DFT results

Tl (P63/mmc), at 1.5 GPa by DFT-PBE → in-plane ρλ product 12.67 10⁻¹⁶ Ω m², ρ_0λ along c 8.679 10⁻¹⁶ Ω m²
InAlPAs (#156), under biaxial strain of -1% in the (0001) plane by DFT-PBEsol → lowest optical phonon frequency at Γ (imaginary shown as negative) 55.98 cm⁻¹
manganese silicon nitride (#33), under biaxial strain of +1.2% in the (001) plane by DFT-r2SCAN → maximum spin magnetic moment on a single atom 3.791 μB
Ga2AlSb3 (#156) by DFT (LDA) → density 5.272 g cm⁻³, average nearest-neighbour interatomic distance 2.624 Å, unit-cell edge length a 4.275 Å, unit-cell edge length c 21.16 Å, mean distance between the antimony site and the 4 closest atoms 2.627 Å
CSiO4 (#4) by MACE-MPA-0 (machine-learned potential) → E_form -1.95 eV/atom
Ge2Sb4Se3Te5 (R3m), +0.75% biaxial strain in the (0001) plane by rev-vdW-DF2 → strain along the (0001) plane normal -0.825 %
2H-aluminum monophosphide, -2% uniaxial deformation along [1-100] by DFT-PBEsol → atomic volume 20.3 Å³ per atom
FePtNi6 (#25), under biaxial strain of -1.5% in the (001) plane by TPSS → electronic density of states near the Fermi level (within about 0.2 eV) 1.216 states/eV per atom, spin polarisation in the vicinity of the Fermi level -71.24 %, maximum spin magnetic moment on a single atom 2.956 μB
HfZrS4 (P2/m) by DFT-PBE (remark: doubtful) → conduction-band effective mass 0.55 m_e
HfCoPtSi2 (#67) by DFT-r2SCAN → E_form -0.76 eV/atom
alpha-manganous sulfide (#225), at 12 GPa by HSEsol (remark: not the ground state) → theoretical bandgap energy 0.00 eV
Ba2SrTi3O9 (#123), -1% uniaxial deformation along [001] by DFT-PBE → unit-cell edge length a 4.003 Å, unit-cell edge length c 11.86 Å, density 5.681 g cm⁻³, average nearest-neighbour interatomic distance 2.147 Å, shortest O–neighbor distance in the first coordination shell 1.929 Å, longest center-to-vertex distance in the O coordination polyhedron 2.003 Å
InGa4AlAs6 (P3m1) by DFT-PBEsol → E_form -0.29 eV/atom
GeC3O8 (#5) by GLLB-SC → conduction-band effective mass 0.99 m_e
Co3Pt2Cu3 (#115), +1.5% uniaxial deformation along [001] by EAM (force field) → atomic volume 11.9 Å³ per atom
PbGeSi14 (#111), under uniaxial strain of +1.6% in the [001] direction, other dimensions fixed by GFN1-xTB (tight binding) → E_strained − E_unstrained 2.079 meV/atom, uniaxial tensile stress (negative in compression) 1.796 GPa
TiBiMn2O6 (#146) by PET-OMat-S (machine-learned potential) (remark: without LO-TO splitting) → highest-frequency Γ mode without LO–TO splitting 602 cm⁻¹
Sn2S2SeTe (#156), under biaxial strain of -1% in the (0001) plane by PBE+D3(BJ) → electronic density of states near the Fermi level (within about 0.2 eV) 0.244 states/eV per atom, E_strained − E_unstrained 1.838 meV/atom, mean in-plane stress σ_∥ (positive = tensile) -1.120 GPa
boron nitride (#216), under biaxial strain of -1% in the (001) plane by DFT-PBE → E_strained − E_unstrained 3.487 meV/atom, mean in-plane stress σ_∥ (positive = tensile) -9.084 GPa
alpha-quartz silicon(IV) oxide (#154), +1.5% uniaxial deformation along [1-100] by PET-OMAD-S (machine-learned potential) → atomic volume 13.0 Å³ per atom; vs measured: unstrained SiO2 (P3221): volume = 12.54 Å³/atom (diffraction)
D023 zirconium trialuminide (#139), under biaxial strain of +2% in the (001) plane by DFT-PBEsol → strain along the (001) plane normal -0.901 %
RuCuAl4 (#65), under biaxial strain of +1% in the (100) plane by DFT (LDA) → longest center-to-vertex distance in the Cu coordination polyhedron 3.136 Å, strain along the (100) plane normal -0.874 %
GaAlN2 (#160), +0.75% uniaxial deformation along [11-20] by DFT-PBEsol → static k value 9.4
ZrTi6N7 (#166), at 20 GPa by DFT-PBE → unit-cell edge length a 2.976 Å, unit-cell edge length c 51.10 Å, density 6.057 g cm⁻³, average nearest-neighbour interatomic distance 2.094 Å, shortest N–neighbor distance in the first coordination shell 2.075 Å, longest center-to-vertex distance in the N coordination polyhedron 2.216 Å
VHfCN (#160) by SevenNet-l3i5 (machine-learned potential) (remark: without LO-TO splitting) → highest-frequency Γ mode without LO–TO splitting 661 cm⁻¹
Y2TaNbO8 (#3), at 12 GPa by DFT-PBE → unit-cell edge length a 5.054 Å, b-axis lattice constant 5.306 Å, unit-cell edge length c 5.235 Å, density 6.892 g cm⁻³, average nearest-neighbour interatomic distance 1.963 Å, shortest O–neighbor distance in the first coordination shell 1.850 Å
GeSiN2O (#8), under biaxial strain of -0.5% in the (001) plane by DFT-PBE (remark: without LO-TO splitting) → highest-frequency Γ mode without LO–TO splitting 959 cm⁻¹
Sn4S3Se5 (#8), Cm site ordering, fraction of unlike pairs = 46% by PBE+D3(BJ) → atomic volume 24.5 Å³ per atom
Li4TiCO6 (#5) by PBE0 → theoretical min. direct gap 6.897 eV
Ge3Si5 (#38), under biaxial strain of +1% in the (100) plane by DFT-PBEsol → lowest optical phonon frequency at Γ (imaginary shown as negative) 75.79 cm⁻¹
WVSi2 (#25), under biaxial strain of +3.6% in the (010) plane by DFT-PBE → unit-cell edge length a 3.153 Å, b-axis lattice constant 3.599 Å, unit-cell edge length c 5.141 Å, density 8.282 g cm⁻³, average nearest-neighbour interatomic distance 2.503 Å, shortest V–neighbor distance in the first coordination shell 2.482 Å
wurtzite aluminium nitride, +1% uniaxial deformation along [0001] by DFT-PBE → m_h* (harmonic average over directions) 0.666 m_e